When Ge3Sb2Se2Te4 [R3m] is calculated with r2SCAN+rVV10, the atomic volume is 28 Å^3/atom.

When MnCoNiIn [F-43m] is calculated with PBEsol, the atomic volume is 13 Å^3/atom.

When MgCd2Zn3O6 [P3m1] is calculated with r2SCAN, the atomic volume is 13 Å^3/atom.

We ran LDA on quartz (SiO2) [P3221] and found that its atomic volume is 12 Å^3/atom. In experiments on it, the volume is 12.58 Å³/atom (diffraction).

We ran PET-OMat-S (machine-learned potential) on chalcopyrite CdGeAs2 and found that its atomic volume is 26 Å^3/atom.

When RuRh2In2Ga [I4/mmm] is calculated with MS-PBEl, the atomic volume is 15 Å^3/atom.

When CsRbYInO4 [P2/m] is calculated with PBEsol, the atomic volume is 17 Å^3/atom.

When TlInS [Cmcm] (-2.4% isotropic strain within the (001) plane) is calculated with HSE06, the atomic volume is 28 Å^3/atom.